DFT results

Ga₃Nb₂Zr₃ [P6₃/mcm]
functional: DFT-r2SCAN
shear modulus G: 81 GPa
Young's modulus (Y): 203 GPa

Ti₂HfO₆ [C2/m]
functional: DFT-r2SCAN
shear modulus G: 51 GPa
Young's modulus (Y): 139 GPa

ZnNiLa [P6̄2m]
functional: DFT-r2SCAN
shear modulus G: 23 GPa
Young's modulus (Y): 63 GPa

Ti₁₁SiO₂₄ [C2]
functional: r²SCAN+U
shear modulus G: 68 GPa
Young's modulus (Y): 182 GPa

Sc₂NiO₄ [P4₁22]
functional: r²SCAN+U
shear modulus G: 57 GPa
Young's modulus (Y): 154 GPa

thortveitite-type Mn2P2O7 [C2/m]
functional: r²SCAN+U
shear modulus G: 53 GPa
Young's modulus (Y): 139 GPa

CsTa14Si14N35 [P-3]
functional: DFT-r2SCAN
shear modulus G: 40 GPa
Young's modulus (Y): 104 GPa

PbBi6O8(SO4)3 [P-1]
functional: DFT-r2SCAN
shear modulus G: 37 GPa
Young's modulus (Y): 100 GPa

Sc4In2O [I4/mmm]
functional: DFT-r2SCAN
shear modulus G: 44 GPa
Young's modulus (Y): 111 GPa

Rh₃Ge₂ [P3̄m1]
functional: DFT-r2SCAN
shear modulus G: 69 GPa
Young's modulus (Y): 184 GPa

Rh2Pt6P3 [I41md]
functional: DFT-r2SCAN
shear modulus G: 57 GPa
Young's modulus (Y): 159 GPa

Hf₂Sc₂Li₂N₅ [P3̄m1]
functional: DFT-r2SCAN
shear modulus G: 45 GPa
Young's modulus (Y): 114 GPa

CsCuSiTe2S [C2221]
functional: r²SCAN+rVV10
shear modulus G: 9 GPa
Young's modulus (Y): 23 GPa

Ni₂GeTe [P3m1]
functional: DFT-r2SCAN
shear modulus G: 39 GPa
Young's modulus (Y): 102 GPa

Pd₂Os₂TiHf₂ [I4/mmm]
functional: DFT-r2SCAN
shear modulus G: 90 GPa
Young's modulus (Y): 237 GPa

BeGa2GeAs4 [I-4]
functional: r²SCAN+rVV10
shear modulus G: 53 GPa
Young's modulus (Y): 129 GPa

Ba₄Na₃KB₂₄Se₄ [C2]
functional: DFT-r2SCAN
shear modulus G: 45 GPa
Young's modulus (Y): 111 GPa

AlFe₂B₂ [Pbam]
functional: DFT-r2SCAN
shear modulus G: 163 GPa
Young's modulus (Y): 399 GPa
measured: AlFe2B2 (Cmmm): shear modulus = 107.7 GPa (298 K, mechanical resonance), Young's modulus = 264.5 GPa (298 K, mechanical resonance)

VK₂SbSe₂S₃ [Ama2]
functional: r²SCAN+rVV10
shear modulus G: 7 GPa
Young's modulus (Y): 19 GPa

NiCa₂TeO₆ [P2₁/c]
functional: DFT-r2SCAN
shear modulus G: 73 GPa
Young's modulus (Y): 188 GPa

BaCuGe [P63/mmc]
functional: DFT-r2SCAN
shear modulus G: 22 GPa
Young's modulus (Y): 57 GPa

Pt₂As₃ [R3̄c]
functional: DFT-r2SCAN
shear modulus G: 48 GPa
Young's modulus (Y): 129 GPa

CoFeHf [Imma]
functional: DFT-r2SCAN
shear modulus G: 79 GPa
Young's modulus (Y): 204 GPa

Ir₄OsMnRe₂ [Pmma]
functional: DFT-r2SCAN
shear modulus G: 187 GPa
Young's modulus (Y): 472 GPa